Compound  Space group  experimental value  Method  Remark  Result
tetragonal BaZnCm2S5  I4/mcm  -  HSE06  -  theoretical minimum vertical gap between the valence and conduction bands 2.30 eV; theoretical fundamental gap including spin–orbit effects 2.26 eV
monoclinic K3FeO3  C2/m  -  HSE06  -  theoretical minimum vertical gap between the valence and conduction bands 3.65 eV
monoclinic SrFe(TeO3)2  C2/c  -  HSE06  -  theoretical minimum vertical gap between the valence and conduction bands 2.75 eV; theoretical fundamental gap including spin–orbit effects 2.73 eV
tetragonal Fr2PtO2  I4/mmm  -  HSE06  -  theoretical minimum vertical gap between the valence and conduction bands 2.94 eV
hexagonal CsLiMoO4  P63  CsLiMoO4 (F-43m): optical gap = 4.2 eV (single crystal, optical absorption edge)  HSE06  -  theoretical minimum vertical gap between the valence and conduction bands 6.09 eV; theoretical fundamental gap including spin–orbit effects 6.08 eV
hexagonal Ba3Rh2WO9  P63/mmc  -  HSE06  -  theoretical minimum vertical gap between the valence and conduction bands 3.25 eV; theoretical fundamental gap including spin–orbit effects 3.10 eV; theoretical lowest direct bandgap including spin-orbit interaction 3.10 eV
triclinic C11H18CdO10  P-1  -  HSE06  -  theoretical minimum vertical gap between the valence and conduction bands 4.97 eV; theoretical fundamental gap including spin–orbit effects 4.93 eV
Li3BiMnO6  C2  -  r2SCAN+U  -  theoretical minimum vertical gap between the valence and conduction bands 2.66 eV; theoretical fundamental gap including spin–orbit effects 2.64 eV
triclinic C8H12NNaO10  P-1  -  r2SCAN+rVV10  -  theoretical minimum vertical gap between the valence and conduction bands 2.81 eV
Cu2CdSnSe2S2  Fmm2  -  HSE06  -  theoretical minimum vertical gap between the valence and conduction bands 0.86 eV; theoretical fundamental gap including spin–orbit effects 0.82 eV; theoretical lowest direct bandgap including spin-orbit interaction 0.82 eV
monoclinic HoErY2N4  P2/m  -  r2SCAN  4f levels left out  theoretical minimum vertical gap between the valence and conduction bands 0.51 eV
monoclinic NaTlFeCl5  C2/c  -  r2SCAN+U+rVV10  -  theoretical minimum vertical gap between the valence and conduction bands 2.00 eV; theoretical fundamental gap including spin–orbit effects 1.99 eV
monoclinic Ba6BiP2I3  C2/m  -  r2SCAN+rVV10  -  theoretical minimum vertical gap between the valence and conduction bands 0.84 eV; theoretical fundamental gap including spin–orbit effects 0.58 eV
SnIrTe  P21/c  -  r2SCAN  -  theoretical minimum vertical gap between the valence and conduction bands 0.92 eV; theoretical fundamental gap including spin–orbit effects 0.61 eV
Na2AcPuSe4  P2/m  -  HSE06  -  theoretical minimum vertical gap between the valence and conduction bands 2.25 eV
rhombohedral UOF4  R3m  -  HSE06  -  theoretical minimum vertical gap between the valence and conduction bands 4.78 eV; theoretical fundamental gap including spin–orbit effects 4.31 eV; theoretical lowest direct bandgap including spin-orbit interaction 4.33 eV